Calculated properties

molybdenum dioxide, nanosheet, +2% in-plane biaxial strain by PBE => CBM depth below vacuum 5.96 eV
MoCrO₆ (Amm2, #38), (001) plane strained biaxially by +1.2% by r2SCAN => directional harmonic mean hole mass ⟨1/mh*⟩⁻¹ 1.502 m_0
rhombohedral aluminium carbide (R3̄m, #166) by revPBE+D3(BJ) => directional harmonic mean hole mass ⟨1/mh*⟩⁻¹ 0.755 m_0
Gd₃Ag₄Ge₄ (Immm, #71) by PBE+U => volume 20.9 A^3/atom
TlFeO₃ (R3̄c, #167), (101̄0) plane strained biaxially by -2% by MACE-MPA-0 (machine-learned potential) => volume 12.2 A^3/atom [measured: unstrained TlFeO3 (Pnma): volume 11.28 Å³/atom (diffraction)]
Fe₆ZnGa (P2/m, #10) by WC => N(E) within ~0.2 eV of EF 0.697 states/eV per atom, spin polarisation near the Fermi level -9.30 %, maximum local spin moment 2.430 μB
YAl₂Cu₃O₆ (C2/m, #12) by MACE-MPA-0+D3(BJ) (machine-learned potential) => formation enthalpy -2.25 eV atom⁻¹
iron (I4/mmm, #139) by MACE-MPA-0 (machine-learned potential) (remark: doubtful) => volume 10.3 A^3/atom [measured: Fe (Im-3m): volume 11.78 Å³/atom (298 K, diffraction)]
HfTi₂VO₈ (Pm, #6), uniaxial strain ∥ [100]: +1.6% by r2SCAN => maximum local spin moment 0.785 μB, E_strained − E_unstrained 1.306 meV/atom, axial stress under uniaxial loading (tensile positive) 2.501 GPa
BaSnPCl (R3m) by PBEsol => lowest zone-center optical phonon frequency (negative if imaginary) 70.97 cm^-1
BiSb3Se3Te3 (Cm) by optB88-vdW => formation enthalpy -0.20 eV atom⁻¹
Sc₂InN₃ (P3̄m1, #164), uniaxial strain ∥ [0001]: +2% by r²SCAN+D3(BJ) => electron band mass 0.53 m_0